Computed values

CdHgZn₄S₆ (P3m1, trigonal) / PET-OMat-S (machine-learned potential) (remark: without LO-TO splitting) / highest zone-center phonon frequency 321 cm-1
CuInAl₃GaS₈ (R3m, rhombohedral) / PBEsol (remark: without LO-TO splitting) / highest zone-center phonon frequency 426 cm-1
TaTi₂Al₄ (I4/mmm, tetragonal) / HSE06 (remark: without LO-TO splitting) / highest zone-center phonon frequency 461 cm-1
ordered Sc₀.₅Ga₀.₂₅Al₀.₂₅N (P4/mmm, tetragonal) / r2SCAN (remark: without LO-TO splitting) / highest zone-center phonon frequency 752 cm-1
AuSn2Sb (R-3m) / PET-OMAD-S (machine-learned potential) (remark: without LO-TO splitting) / highest zone-center phonon frequency 123 cm-1
MgO (F-43m) / r2SCAN (remark: without LO-TO splitting) / highest zone-center phonon frequency 509 cm-1; vs expt.: MgO (rocksalt, Fm-3m): highest zone-centre phonon = 401 cm⁻¹ (powder, IR absorption)
ordered Nb₀.₂₅Ta₀.₇₅ (P4₂/mmc, tetragonal) / PBEsol (remark: without LO-TO splitting) / highest zone-center phonon frequency 251 cm-1
SnGeSi6 (Pmm2), +4.5% shear strain between [010] and [001] / GFN1-xTB (tight binding) (remark: without LO-TO splitting) / highest zone-center phonon frequency 460 cm-1
ordered PbSe₀.₅Te₀.₅ (Pmm2, orthorhombic), under uniaxial strain of +1.6% in the [010] direction / PBEsol (remark: without LO-TO splitting) / highest zone-center phonon frequency 84 cm-1
BaTeF6 (Fm-3m) / SevenNet-0 (machine-learned potential) (remark: without LO-TO splitting) / highest zone-center phonon frequency 507 cm-1
CsKSe (P4₂/mmc, tetragonal) / PBEsol (remark: without LO-TO splitting) / highest zone-center phonon frequency 117 cm-1
In₂Ga₄P₃Sb₃ (P3m1, trigonal) / PET-OMAD-S (machine-learned potential) (remark: without LO-TO splitting) / highest zone-center phonon frequency 344 cm-1